According to rSCAN, VB3 (R-3m) has an average volume per atom of 8.4 Å³/atom.

According to r2SCAN, Co3CdO4 (R-3m) (remark: not the ground state) has an E_f of -0.98 eV per atom.

At the rev-vdW-DF2 level, Mo3SSe5 (P3m1) shows a computed Eg of 0.00 eV.

At the r2SCAN level, WVS2Te2 (P3m1) shows a magnetic moment per atom of 0.17 Bohr magnetons per atom.

According to HSE06, In2Cs (Imma) has a bulk elastic modulus of 16 GPa.

According to PBEsol, Al2GaScN4 (P-42m) has an E_f of -1.25 eV per atom.

At the PBEsol level, Hg2GeO4 (Fddd) shows an average volume per atom of 14.7 Å³/atom. Measurements on it find a volume of 14.35 Å³/atom (diffraction).

According to PBEsol, Sn4Au3 (C2/m) has an average volume per atom of 23.5 Å³/atom.